Simulation summary

Compound; Symmetry; System; measured; Functional; Result
orthorhombic HfZrNb2O8; Amm2, orthorhombic; -; -; r2SCAN meta-GGA; energy of formation -3.2 eV per atom
tetragonal Cs3TiF7; P4/mbm, tetragonal; -; -; DFT (PBEsol); energy of formation -3.4 eV per atom
monoclinic CrFeB8; P2/m, monoclinic; -1.5% strain applied along the [100] axis; -; MACE-MPA-0 (machine-learned potential); "energy relative to the unstrained cell 2.389 meV/atom; uniaxial stress, positive in tension -6.993 GPa"
monoclinic Sr2InTaO6; C2/m, monoclinic; (100)-plane biaxial strain: +3%; unstrained Sr2InTaO6 (C2/m): volume = 13.61 Å³/atom (diffraction); DFT (PBE); volume 14 Å³ per atom
tetragonal Hf2Rh; I4/mcm, tetragonal; under biaxial strain of +2% in the (100) plane, other dimensions fixed; -; DFT-LDA; density of states within about 0.2 eV of the Fermi level 1.105 states/eV per atom
hexagonal Al2SeS; P-6m2, hexagonal; -; -; r2SCAN+rVV10; computed smallest direct gap 2.679 eV
VCrBr6; -; free-standing 2D crystal; -; DFT (PBEsol); "mean distance to the nearest neighbour 2.485 Å; height between the outermost atoms 2.859 Å; lattice constant a 6.331 Å; mean distance from the Br site to its 2 nearest neighbours 2.493 Å"
trigonal Pt2Pd3Ge2Si3; P3m1, trigonal; at a pressure of 10 GPa; -; DFT (PBEsol); volume 16 Å³ per atom